DFT results

We ran rev-vdW-DF2 on In at the Ga position (InGa) in Ti₂Ru₃Ga (space group P3̄m1, No. 164) (1 in 6) and found that its D(E) averaged from about 0.4 eV below to about 0.4 eV above E_F is 0.572 states/eV per atom. We ran DFT-r2SCAN on Cr4GeC2As (space group P-6m2) and found that its D(E) averaged from about 0.2 eV below to about 0.2 eV above E_F is 0.780 states/eV per atom, its spin polarization around the Fermi energy is 55.37 % and its largest local magnetic moment (spin contribution) is 1.642 μ_B. When a (112̄0)-oriented surface of SrCoGe₂ (space group R3̄m, No. 166) (8.0 Å film) is calculated with PET-OMat-S (machine-learned potential), the surface energy σ is 0.8 J m-2. We ran DFT-HSE06 on a (110)-oriented surface of Sr₂CaMg₃ (space group P4/mmm, No. 123) (11.5 Å film) and found that its calculated energy band gap is 0.0 eV. We ran DFT-PBEsol on Si at the Al position (SiAl) (13-fold site) in Ti₆Pt₇Al₁₆ (space group Fm3̄m, No. 225) (1 in 16) and found that its D(E) averaged from about 0.4 eV below to about 0.4 eV above E_F is 0.343 states/eV per atom. We ran vdW-DF2 on a (110)-oriented surface of rutile VO₂ (space group P4₂/mnm, No. 136) (6.4 Å film) and found that its magnetic moment per atom is 0.3 μB per atom. When Cd at the Sn position (CdSn) in Sr₂SnO₄ (space group Cmce, No. 64) (1 in 4) is calculated with r²SCAN+rVV10, the calculated largest spacing between adjacent energy levels near the Fermi level is 2.872 eV and the calculated HOMO-LUMO gap is 0.197 eV. When undoped Sr2SnO4 (Cmce) is measured, the optical gap is 4.6 eV (roughly, at an unstated temperature, by optical absorption). When a (101̄1)-oriented film of Mg₈Ag₆Sn (about 13 Å thick (on the ordered crystal's own axes)) is calculated with DFT-HSE06, the calculated energy band gap is 0.0 eV. When I at the Se position (ISe) (next to 2 Bi and 1 Sb) in BiSbSe₂Te (space group P1̄, No. 2) (1 in 12) is calculated with MACE-MPA-0+D3(BJ) (machine-learned potential), the substitution energy E_sub is -0.2 eV. We ran DFT-HSE06 on the (110) surface of NbW2Mo (space group Fm-3m) (4.5 Å film) and found that its work function φ is 4.5 eV. We ran HSE06+BSE on a (001)-oriented surface of HgP₂ (space group P4₃2₁2, No. 96) (9.8 Å film) and found that its binding energy of the lowest zero-momentum exciton is 0.428 eV and its lowest bright exciton energy is 1.609 eV. We ran DFT-r2SCAN on CuPtSb (space group F-43m) and found that its enthalpy of formation is -0.2 eV per atom. When a (112̄0)-oriented surface of TiTaW (space group P3m1, No. 156) (6.8 Å film) is calculated with DFT-PBEsol, the work function φ is 4.8 eV. We ran DFT-PBEsol on a (010)-oriented surface of ZnVO₃ (space group Cmcm, No. 63) (15.2 Å film) and found that its calculated energy band gap is 0.4 eV. When a (010)-oriented surface of Ba₄SrAu (space group P2₁/m, No. 11) (8.4 Å film) is calculated with DFT-r2SCAN, the calculated energy band gap is 0.0 eV. When a (100)-oriented surface of Cs₄PtO₄ (space group I4/m, No. 87) (8.5 Å film) is calculated with DFT-PBEsol, the work function φ is 1.8 eV.